Formula  Symmetry  System  Functional  Remark  Result  measured
TlNaCl2  No. 227  -  DFT-HSE06  -  calculated Eg 3.76 eV  -
Rb4IBr3  No. 229  -  rev-vdW-DF2  -  V/N 36.4 A^3/atom  -
U2OSe2  No. 62  -  r²SCAN+rVV10  the magnetic order is undecided  maximum atomic magnetic moment μ_max 2.30 μ_B; net magnetization 0.60 T; abs((N_↑ − N_↓)/(N_↑ + N_↓)) at EF 65 %; energy change from FM to the most stable non-FM ordering 1 meV per magnetic atom  -
Mo2CaLi2N4  No. 166  -  DFT-r2SCAN  -  mass density 5.68 g/cm3; energy of cohesion 4.88 eV/atom  -
TaBaS3  No. 194  -  r²SCAN+rVV10  -  V/N 23.2 A^3/atom  volume 23.31 Å³/atom (diffraction)
FeLuO3 orthoferrite  -  double counting: following, kelvin: 600  PBEsol+DMFT at 600 K  -  minimum of the magnetic-ion character at the VBM and at the CBM (DMFT, 0 if gapless or if the gap is set by a wide band) 40 %  -
ZrNI  Amm2  -  r²SCAN+rVV10  -  V/N 23.1 A^3/atom  -
PdPb2I6  No. 14  -  r²SCAN+rVV10  -  mass density 6.60 g/cm3; energy of cohesion 2.70 eV/atom  -
TlCuHfTe3  Cmmm  -  r²SCAN+rVV10  -  shear elastic modulus 16 GPa; elastic modulus (E) 43 GPa  -
V2HfSrO8  No. 12  -  DFT-r2SCAN  -  V/N 15.3 A^3/atom  -
Pt2CsS3  No. 166  -  HSEsol  -  calculated minimum direct energy gap 2.26 eV; calculated band gap with SOC 2.13 eV; mass density 6.82 g/cm3; decomposition energy ΔEd (compound minus competing phases) -52 meV per atom  -
V6NbHf2  No. 164  -  DFT-PBE  -  V/N 15.9 A^3/atom  -
Y2Mg6S9  C2/m  -  DFT-HSE06  -  calculated Eg 2.93 eV  -
Fe3V3O10  P-1  -  r²SCAN+U  -  V/N 10.3 A^3/atom  -
RuLa3I3  No. 11  -  DFT-PBE  -  mass density 5.57 g/cm3; decomposition energy ΔEd (compound minus competing phases) -50 meV per atom; energy of cohesion 4.46 eV/atom; density of states at the Fermi energy 0.14 per eV per atom  -
Ga6Pt6RuHf4  No. 229  -  DFT-r2SCAN  -  calculated minimum direct energy gap 0.29 eV  -
AlOHF2  No. 35  -  DFT-HSE06  -  calculated Eg 7.01 eV  -
NaScV3O5  P2/m  -  r²SCAN+U  -  mass density 4.68 g/cm3; decomposition energy ΔEd (compound minus competing phases) 21 meV per atom  -
NiHf2N2  I4/mmm  -  DFT-PBE  -  mass density 12.39 g/cm3; decomposition energy ΔEd (compound minus competing phases) -46 meV per atom; energy of cohesion 7.00 eV/atom; density of states at the Fermi energy 0.35 per eV per atom  -
ZnHgF4  No. 65  -  DFT-HSE06  -  formation energy from the elements -1.96 eV/atom  -
HfBaBr6  No. 2  -  r²SCAN+rVV10  -  V/N 33.0 A^3/atom  -
BeZr4C4  No. 156  -  DFT-r2SCAN  -  formation energy from the elements -0.87 eV/atom  -
MnNi2O3  No. 164  -  r²SCAN+U  -  formation energy from the elements -1.48 eV/atom  -
IrSrF7  No. 12  -  DFT-PBE  -  magnetic moment 0.00 Bohr magnetons per atom  -